DFT results

CdI2-type magnesium dibromide, two-dimensional (2D) nanosheet, 2 layers / hybrid DFT (HSE06) / VBM depth below vacuum 8.17 eV
NiMnCl₂I₂ [Cm, monoclinic], two-dimensional (2D) nanosheet, 1 layer / DFT-LDA (remark: doubtful) / work function φ 5.06 eV
(0001)-oriented beta-moly disilicide surface [P6₂22, hexagonal], 11.0 Å film / hybrid DFT (HSE06) / work function φ 4.17 eV [experimental value: MoSi2 (I4/mmm): work function = 4.73 eV]
Ti₆BSn₂ [P6̄2m, hexagonal], point defect Sb(Sn), 1 in 6 / DFT-LDA (remark: doubtful: it includes the strain energy of another functional's geometry) / energy of substitution -0.72 eV
ordered GaSe₀.₆₂₅Te₀.₃₇₅, two-dimensional (2D) nanosheet / MS2 / calculated bandgap 1.94 eV
HfZr2TiO8 [Cmmm], La substituting for Zr, 12.5% La / DFT (r2SCAN) / unit-cell edge length a 6.791 angstrom / b lattice parameter 6.860 angstrom / c-axis lattice parameter 6.416 angstrom / ⟨d_NN⟩ (dopant site, 6-fold coordination) 2.333 angstrom / ΔV/V (per-atom volumes) 2.587 %
hafnon (hafnium(IV) silicate), point defect Nb(Hf), 25% Nb / HSE06@PBE / calculated max. energy gap near E_F 3.469 eV / calculated gap between the highest occupied and lowest unoccupied levels 2.596 eV / total magnetic moment per cell 1 μB / max. atomic spin moment m_s 0.753 μB [experimental value: undoped HfSiO4 (amorphous): band gap = 6.0 eV]
wurtzite AlP [P63mc], Pb substituting for Al, 1 in 18 / DFT (r2SCAN) (remark: doubtful) / total magnetic moment per cell 0.496 μB / max. atomic spin moment m_s 0.045 μB
(010)-oriented PtTiSi₂ surface [Pmc2₁, orthorhombic], 4.7 Å film / DFT (PBE) / average nearest-neighbor distance 2.463 angstrom / separation of the film's two opposite outermost atomic planes 3.786 angstrom / separation of the closest pair of atoms 2.361 angstrom
cubic trilithium bismuthide [Fm3̄m, cubic], point defect Ca(Li) (next to 4 Bi and 4 Li), 1 in 24 / DFT-LDA (remark: doubtful) / total magnetic moment per cell 0.000 μB / max. atomic spin moment m_s 0.000 μB
MoW₂Ge₂Si₄ [Cm, monoclinic] / DFT (PBE) / electronic density of states near the Fermi level (within about 0.4 eV) 0.166 states/eV per atom
Pb2CO3Br2 [P4/mbm], Te substituting for Br (13-fold site), 1 in 8 / SCAN (remark: doubtful) / total magnetic moment per cell 1 μB
Al₂InP₃ [P3m1, trigonal] / DFT-LDA / electronic density of states near the Fermi level (within about 0.2 eV) 0.371 states/eV per atom
Hf3ZrS5Se3 [Cm], V substituting for Hf (next to 4 S and 2 Se), 1 in 6 / DFT-LDA (remark: doubtful: it includes the strain energy of another functional's geometry) / energy of substitution 2.72 eV
SnPb₃O₄ [Pm, monoclinic], two-dimensional (2D) nanosheet, 2 layers / PBE+D3(BJ) / energy of cleavage 0.49 J m-2
(001)-oriented diamond cubic elemental silicon surface, 6.8 Å film, hydrogen-capped / DFT (PBE) / surface energy referenced to the bulk and molecular H₂ 0.466 J m-2
ordered NiGe₀.₅Si₀.₅ [P2₁/m, monoclinic] / PW91 (remark: doubtful: it includes the strain energy of another functional's geometry) / formation energy -0.36 eV/atom
(001)-oriented RuMnP₂ surface [P2₁/m, monoclinic], 12.0 Å film / DFT (PBE) (remark: doubtful) / work function φ 5.14 eV
ordered Hf₀.₂₅Ti₀.₇₅NCl [Cmm2, orthorhombic], two-dimensional (2D) nanosheet, 1 layer / PBE+D3(BJ) (remark: doubtful) / E_vac − E_CBM 5.72 eV
PdNiAgIn2 [P3m1], (11-20) surface, 6.5 Å film / DFT (PBEsol) / average nearest-neighbor distance 2.612 angstrom / separation of the film's two opposite outermost atomic planes 4.560 angstrom / separation of the closest pair of atoms 2.483 angstrom
In2Ga3As5 [R3m], (11-20) surface, 8.2 Å film / DFT (PBE) (remark: doubtful: it includes the strain energy of another functional's geometry) / surface energy per unit area 0.44 J m-2
Cu2Sb-type manganese aluminum germanide [P4/nmm, tetragonal], point defect v(Al)⁰, 24-atom cell, from the pure elements / DFT (PBEsol) / ΔE_f 1.44 eV
SnTiSrBaO₆ [I4̄, tetragonal] / SevenNet-l3i5+D3(BJ) (machine-learned potential) / Voigt–Reuss–Hill shear modulus 84.38 GPa / modulus of elasticity (Hill average) 214.8 GPa / largest normal-mode wavenumber at the simulation cell's Brillouin-zone center 778.4 cm^-1 / Hill-averaged Poisson ratio 0.273 / polycrystalline longitudinal sound velocity 6.640 km s⁻¹ / polycrystalline transverse sound velocity 3.712 km s⁻¹
rutile ZnF2 [P42/mnm] / DFT (PBEsol) / mean atomic volume 11.6 Å³ per atom [experimental value: volume = 11.55 Å³/atom (diffraction)]